InCrO3 (space group No. 161), +2% biaxial strain in the (10-10) plane / PBE / lattice constant c: 14.13 Å / density: 6.192 g/cm³ / mean distance to the nearest neighbour: 2.029 Å / shortest distance from O to its first shell of neighbours: 1.993 Å / longest distance from O to its first shell of neighbours: 2.310 Å / strain normal to the (10-10) plane: -1.631 %
Tl (space group P63/mmc), +1% biaxial strain in the (0001) plane / PBE (remark: doubtful: the k-mesh, or the interpolation on it, may be too coarse) / lattice constant c: 5.525 Å / density: 10.63 g/cm³ / mean distance to the nearest neighbour: 3.476 Å / shortest distance from Tl to its first shell of neighbours: 3.476 Å / strain normal to the (0001) plane: -0.584 %; vs lab value: unstrained Tl (hexagonal, P63/mmc): density 11.8 g/cm³ (single crystal, 300 K); unstrained Tl (α, hcp, P63/mmc): a = 3.456, c = 5.524 Å
InCuO (space group No. 67) / PBE (remark: doubtful) / lattice constant c: 4.431 Å
wurtzite InSb, -0.8% uniaxial strain along [1-100] / PBE / lattice constant c: 7.679 Å / density: 5.464 g/cm³ / mean distance to the nearest neighbour: 2.852 Å / shortest distance from Sb to its first shell of neighbours: 2.852 Å / longest distance from Sb to its first shell of neighbours: 2.868 Å / mean transverse strain: 0.219 %; vs lab value: InSb (P63mc): a = 4.571, c = 7.522 Å (nanostructure, X-ray diffraction); unstrained InSb (zincblende, F-43m): density 5780 kg/m³ (298 K)
delafossite AgTaN2 (space group No. 166), +1% biaxial strain in the (11-20) plane / r2SCAN / lattice constant c: 19.09 Å / density: 9.618 g/cm³ / mean distance to the nearest neighbour: 2.106 Å / shortest distance from Ag to its first shell of neighbours: 2.123 Å / longest distance from Ag to its first shell of neighbours: 2.123 Å / strain normal to the (11-20) plane: -0.484 %; vs lab value: unstrained AgTaN2 (R-3m): a = 3.141, c = 18.81 Å (powder)
CuIn2Te4 (space group No. 82), -1% biaxial strain in the (100) plane / PBEsol / lattice constant c: 11.90 Å / density: 6.251 g/cm³ / mean distance to the nearest neighbour: 2.613 Å / shortest distance from In to its first shell of neighbours: 2.792 Å / longest distance from In to its first shell of neighbours: 2.807 Å / strain normal to the (100) plane: 1.219 %
YSc2Al2N5 (space group No. 160), +0.75% biaxial strain in the (10-10) plane / PBE / lattice constant c: 38.67 Å / density: 4.551 g/cm³ / mean distance to the nearest neighbour: 2.190 Å / shortest distance from Sc to its first shell of neighbours: 2.236 Å / longest distance from Sc to its first shell of neighbours: 2.257 Å / strain normal to the (10-10) plane: -0.465 %
TiMoN2 (space group No. 187), -3% biaxial strain in the (10-10) plane / PBEsol / lattice constant c: 5.363 Å / density: 7.712 g/cm³ / mean distance to the nearest neighbour: 2.099 Å / shortest distance from Ti to its first shell of neighbours: 2.111 Å / longest distance from Ti to its first shell of neighbours: 2.132 Å / strain normal to the (10-10) plane: 1.865 %
HfTaC2 (space group R-3m) / PBEsol (remark: doubtful) / lattice constant c: 15.72 Å
YScGa2O6 (space group No. 164), +3% biaxial strain in the (10-10) plane / r2SCAN / lattice constant c: 12.05 Å / density: 5.076 g/cm³ / mean distance to the nearest neighbour: 2.003 Å / shortest distance from Ga to its first shell of neighbours: 1.945 Å / longest distance from Ga to its first shell of neighbours: 1.977 Å / strain normal to the (10-10) plane: -2.974 %
Ga2NP (space group No. 187) / r2SCAN+D3(BJ) (remark: doubtful) / lattice constant c: 6.189 Å
Ba2AlTaO6 (space group No. 123), -1% biaxial strain in the (100) plane / PBEsol / lattice constant c: 7.917 Å / density: 7.623 g/cm³ / mean distance to the nearest neighbour: 2.119 Å / shortest distance from Ta to its first shell of neighbours: 1.964 Å / longest distance from Ta to its first shell of neighbours: 2.011 Å / strain normal to the (100) plane: 0.647 %